Computed values

rhombohedral GeSe; DFT (LDA); calculated widest gap near the Fermi level 0.417 eV; calculated gap between filled and empty levels 0.417 eV; vs measured: GeSe (Pnma): band gap = 1.13 eV (single crystal, room-temperature absorption)
Ga3Al3AsP2Sb3 (space group P31m); DFT-PBE; bulk modulus 59 GPa
PdNi5Al6 (space group C2/m), (001) surface, 12.3 Å film; DFT-PBEsol; mean distance to the nearest neighbour 2.464 Å; distance between the film's outermost nuclei 10.48 Å; shortest distance between two atoms 2.407 Å
WMoN (tungsten molybdenum nitride) (space group R3m), (11-20) slab, 5.7 Å thick film; DFT-PBEsol; work function 4.20 eV
ordered Sn0.5Si1.5GeC (space group Pm); PW91; density of states within about 0.4 eV of the Fermi level 0.201 states/eV per atom
β-Co; DFT-PBE (remark: doubtful); volume 10.3 Å³ per atom; vs measured: volume = 11.17 Å³/atom (diffraction)
Bi3SbSn4O14 (space group R-3m); BLYP (remark: doubtful: it includes the strain energy of another functional's geometry); formation energy -1.34 eV per atom
InSb (indium antimonide), (110) slab, 18.4 Å thick film; WC; ionization energy 4.39 eV; vs measured: ionisation energy = 4.77 eV (single crystal, (110) face, 300 K, p-type, 5e14 cm-3, photoelectric emission)
MnZn2Te3 (space group Cm), Bi substituting for Te (next to 2 Mn and 2 Zn), 1 in 18; MACE-MPA-0 (machine-learned potential); substitution energy 1.53 eV
ZrNiSi2 (zirconium nickel silicide) (space group Pmn2_1), (010) slab, 5.7 Å thick film; DFT (LDA); work function 3.18 eV
Mn-Co compound MnCo2 (space group P-3m1), (0001) slab, 11.9 Å thick film; WC (remark: doubtful: it includes the strain energy of another functional's geometry); surface energy 2.54 J/m²
MoSSe (space group P-6m2), P substituting for S, 12.5% P; PBE+D3(BJ); lattice constant a 3.222 Å; lattice constant c 12.14 Å; mean distance from the doped site to its 3 nearest neighbours 2.427 Å; change in volume per atom -1.214 %
fluorite-type NiSi2, (111) slab, 15.6 Å thick film; PET-MAD-S 1.6 (machine-learned potential); surface energy 1.25 J/m²
Ce-Pd-Ga compound CePd2Ga2 (space group P4/nmm); MACE-MPA-0 (machine-learned potential); volume 19.5 Å³ per atom
LiInSe2 (space group Pna21), neutral In vacancy, 32-atom cell, from the pure elements; DFT-PBE; formation energy 4.01 eV
Si2CGe (space group Pmn2_1), (100) slab, 6.8 Å thick film; DFT-r2SCAN; ionization energy 5.05 eV
ordered Mg0.4Zn0.6Se0.2Te0.8 (space group Cm), neutral vacancy on the tellurium sublattice (site 4 of 4), 30-site supercell; DFT-PBE; mean outward shift of the defect site's first shell of neighbours -0.310 Å; largest shift of a host atom 0.517 Å
ordered Ge0.875Si0.125 (space group Pmm2), neutral vacancy on the silicon sublattice, biaxially strained by +3% in the (100) plane ({110} in cubic notation), cell of 32 atoms, silicon-rich conditions; DFT-PBE (remark: doubtful: it includes the strain energy of another functional's geometry); formation energy 2.42 eV
ordered Zr0.5Ti0.5Si (space group Pmc2_1), (010) slab, 5.1 Å thick film; DFT-PBEsol; surface energy 2.50 J/m²
CdCl2 (cadmium chloride) (space group R-3m); PBE+D3(BJ); volume 25.0 Å³ per atom; vs measured: volume = 24.94 Å³/atom (diffraction)
SiC (space group Cm), boron substituting for silicon (site 3 of 4), site fraction 1/16; DFT-r2SCAN; substitution energy 1.91 eV
PbSi5 (lead silicide) (space group P3m1); DFT (LDA) (remark: doubtful: it includes the strain energy of another functional's geometry); formation energy 0.23 eV per atom
PdPtTe2 (palladium platinum telluride) (space group P-3m1), (11-20) slab, 8.4 Å thick film; DFT-PBEsol; work function 4.75 eV
Ge3N4 (space group I-43d), neutral Ge interstitial, 28-atom cell, N-rich; MACE-MPA-0+D3(BJ) (machine-learned potential); formation energy 7.37 eV